First-principles data

NdNaBr₄ [P1̄] / r²SCAN / volume 31.6 Å³ per atom
β-Zn3(PO4)2 [P21/c] / r2SCAN+rVV10 / volume 11.2 Å³ per atom; vs experimental value: Zn3(PO4)2 (C2/c): volume = 12.80 Å³/atom (diffraction)
TmNd₃O₆ [R3̄] / r²SCAN / volume 16.4 Å³ per atom
Nb₆GeC₃ [P2₁/m] / r²SCAN / volume 13.9 Å³ per atom